Calculated properties

ordered Ba0.5Sr0.5ZrS3 [P-6m2] was studied in PBE, where its a equals 6.839 Å, its cell length c equals 6.233 Å, its density ρ equals 3.944 g cm⁻³ and its average nearest-neighbor distance ⟨d_NN⟩ equals 2.730 Å.
Within LDA, 4H-SiC (+2.4% equibiaxial strain in (0001)) is found to have a ⟨ε_∞⟩ of 7.267. Experiment gives unstrained SiC (4-layer polytype, P63mc) an electronic permittivity of 6.78 (along c, fit to measured refractive indices).
Within MACE-MPA-0 (machine-learned potential), ordered Mg0.5Zn0.5SnO3 [R3] (+1.5% equibiaxial strain in (0001)) is found to have a strain energy per atom of 5.326 meV/atom and a mean in-plane stress σ_∥ (positive = tensile) of 4.754 GPa.
Within SevenNet-0 (machine-learned potential), ordered Hf0.5Zr0.5N [Pmmn] (-1% equibiaxial strain in (001)) is found to have a strain energy per atom of 3.303 meV/atom and a mean in-plane stress σ_∥ (positive = tensile) of -4.492 GPa.